PBE run on wurtzite GaN, (11-20) biaxial strain, ε = +2.4% (remark: doubtful) finished: ε∞ (isotropic average) = 6.347, zero-frequency electronic refractive index (directional average) = 2.519 [experimental value: unstrained GaN (P63mc): refractive index = 2.33; unstrained GaN (hexagonal, P63mc): electronic permittivity = 5.35 (298 K)]
PBEsol run on tetragonal Zn2SSe (space group P-4m2, #115), (100) biaxial strain, ε = +3% (remark: doubtful) finished: ε∞ (isotropic average) = 6.851
PBE run on zinc blende ZnTe (remark: doubtful) finished: ε∞ (isotropic average) = 9.134, zero-frequency electronic refractive index (directional average) = 3.022 [experimental value: electronic permittivity = 7.3 (zincblende), refractive index = 2.99 (cubic, at 633 nm)]
PBEsol run on RbY2CuS4 (space group Cmcm) (remark: doubtful) finished: ε∞ (isotropic average) = 6.669
PBE run on CuAu-ordered GaAlAs2 (space group P-4m2), +2% biaxial strain in the (001) plane (remark: doubtful) finished: ε∞ (isotropic average) = 12.92, zero-frequency electronic refractive index (directional average) = 3.595
PBE run on 3C-GaP, at 4 gigapascals finished: ε∞ (isotropic average) = 10.25 [experimental value: GaP (F-43m) at ambient pressure: electronic permittivity = 9.1 (optical dielectric constant)]
r2SCAN run on rhombohedral CuAlTi2O6 (space group R3, #146), (0001) biaxial strain, ε = +2.4% (remark: doubtful) finished: ε∞ (isotropic average) = 7.918, zero-frequency electronic refractive index (directional average) = 2.814
PBE run on GaAl2SbAs2 (space group I-4m2), at 6 GPa (remark: doubtful) finished: ε∞ (isotropic average) = 11.46, zero-frequency electronic refractive index (directional average) = 3.385
PBEsol run on tetragonal K2PdBr4 (space group P4/mmm, #123) (remark: doubtful) finished: ε∞ (isotropic average) = 3.194, zero-frequency electronic refractive index (directional average) = 1.787
PBEsol run on trigonal MgGeN2 (space group P3m1, #156), at 12 gigapascals (remark: doubtful) finished: ε∞ (isotropic average) = 5.785
PBE run on zinc blende AlAs finished: ε∞ (isotropic average) = 9.562 [experimental value: electronic permittivity = 8.16 (300 K)]
PBEsol run on rock-salt AgCl (space group Fm-3m), started as P21/m finished: ε∞ (isotropic average) = 5.472, zero-frequency electronic refractive index (directional average) = 2.339, optical anisotropy Δn (ne − no) = 0.000 [experimental value: electronic permittivity = 3.97 (low temperature), refractive index = 1.978 (at 10500 nm, 297 K)]
PBEsol run on HfO2 (space group P42/nmc), -1% biaxial strain in the (001) plane finished: ε∞ (isotropic average) = 4.981, zero-frequency electronic refractive index (directional average) = 2.232, optical anisotropy Δn (ne − no) = -0.092 [experimental value: unstrained HfO2 (phase not stated): electronic permittivity = 4 (from refractive index squared), refractive index = 1.95 (infrared)]
PBE+D3(BJ) run on trigonal InGaS2 (space group P-3m1, #164) (remark: doubtful) finished: ε∞ (isotropic average) = 6.817, zero-frequency electronic refractive index (directional average) = 2.611
PBEsol run on orthorhombic TaNbN2 (space group Imm2, #44) (remark: doubtful) finished: ε∞ (isotropic average) = 22.79, zero-frequency electronic refractive index (directional average) = 4.773
r2SCAN run on rhombohedral LiNaClBr (space group R3m, #160), +3% biaxial (0001) strain at constant perpendicular cell length finished: ε∞ (isotropic average) = 2.675